* RbGeBi (P6₃mc): SCAN volume per atom 36 A^3/atom
* C₁₀H₆N₄O₄ (Fmmm), external pressure of 0.5 GPa: PET-MAD-S 1.6+D3(BJ) (machine-learned potential) volume per atom 9 A^3/atom; vs experiment: C10H6N4O4 (Fmmm) at ambient pressure: volume 9.86 Å³/atom (293 K, diffraction)
* Pt₇Ge (platinum germanide) (Fm3̄m): DFT (PBEsol) volume per atom 15 A^3/atom
* ordered LaIn₀.₂₅Ga₀.₇₅O₃ (P1̄): DFT (r2SCAN) volume per atom 12 A^3/atom
* Hg2ZnTe3 (P-3m1): DFT-LDA volume per atom 25 A^3/atom
* Nb₂Co₃NiSi₆ (niobium cobalt nickel silicide) (R3m): DFT (r2SCAN) volume per atom 14 A^3/atom
* TaCoSi (tantalum cobalt silicide) (F4̄3m): PET-OMat-S (machine-learned potential) volume per atom 15 A^3/atom
* La₆UO₁₂ (lanthanum uranium oxide) (R3̄): LDA+SOC volume per atom 16 A^3/atom; vs experiment: volume 16.62 Å³/atom (diffraction)
* AuAgCl₆ (gold silver chloride) (P312), external pressure of 1 GPa: hybrid DFT (HSE06) volume per atom 24 A^3/atom
* IrSeBr (Pmmn), external pressure of 1 GPa: DFT-LDA volume per atom 22 A^3/atom
* intermetallic Ni₃Sn (P6₃/mmc): DFT-LDA volume per atom 12 A^3/atom; vs experiment: volume 12.89 Å³/atom (diffraction)
* Cu₄In₃Sb (copper indium antimonide) (Cmmm): PET-OMat-S (machine-learned potential) volume per atom 20 A^3/atom
* intermetallic TiW₂Al₅ (P4/mmm): DFT (PBEsol) volume per atom 15 A^3/atom
* ordered InP₀.₈₇₅Sb₀.₁₂₅ (P4̄m2): hybrid DFT (HSE06) volume per atom 27 A^3/atom
* Ag3Ga2 (P-3m1): DFT (r2SCAN) volume per atom 19 A^3/atom
* C6H6N2O2Te (P-1): PET-OMat-S+D3(BJ) (machine-learned potential) volume per atom 12 A^3/atom
* ZnCuAl₄O₈ (zinc copper aluminum oxide) (F4̄3m), external pressure of 8 GPa: MACE-MPA-0 (machine-learned potential) volume per atom 9 A^3/atom
* intermetallic W₄IrPt₃ (Fmm2), uniaxially strained by +1.6% along [010]: DFT (r2SCAN) volume per atom 15 A^3/atom
* Al₃Ti₆C₂N (P6₃22), +0.75% (0001) biaxial strain: PET-OMat-S (machine-learned potential) volume per atom 14 A^3/atom
* ZrNiSi₃ (zirconium nickel silicide) (Cmmm): DFT (r2SCAN) volume per atom 15 A^3/atom
* Cl (Cmce), uniaxially strained by +2.25% along [100]: r2SCAN+D3(BJ) volume per atom 26 A^3/atom; vs experiment: unstrained Cl (Cmce): volume 28.35 Å³/atom (100 K, diffraction)
* intermetallic SrCu (P6₃/mmc): DFT (PBEsol) volume per atom 30 A^3/atom
* RbScGaF₇ (rubidium scandium gallium fluoride) (Immm): DFT (PBEsol) volume per atom 13 A^3/atom
* TiPd2 (I4/mmm), at 10 GPa: OFR2 volume per atom 14 A^3/atom
* Ga₂AlCu₄BS₈ (C2), -1% (001) biaxial strain: MACE-MPA-0 (machine-learned potential) volume per atom 18 A^3/atom
* Ni₈As₂P (C2/m): HISS volume per atom 11 A^3/atom
* D024 Ni₃Ti: DFT (PBEsol) volume per atom 11 A^3/atom; vs experiment: volume 11.67 Å³/atom (diffraction)
* In3S4 (Cmmm), -3% uniaxial strain along [010]: DFT (PBEsol) volume per atom 22 A^3/atom; vs experiment: unstrained In3S4 (Fd-3m): volume 22.02 Å³/atom (diffraction)
* Mg4Nb4FeRu3Ni4 (P-43m): DFT (r2SCAN) volume per atom 14 A^3/atom
* Rb2SrF2I2 (I4/mmm): OFR2 volume per atom 31 A^3/atom
* Cs₂Rb₂HgSb₂ (cesium rubidium mercury antimonide) (R3̄m), -1% (0001) biaxial strain: hybrid DFT (HSE06) volume per atom 53 A^3/atom
* intermetallic Y₆AgIn₅ (Cmmm), uniaxially strained by -0.8% along [001]: PET-MAD-S 1.6 (machine-learned potential) volume per atom 26 A^3/atom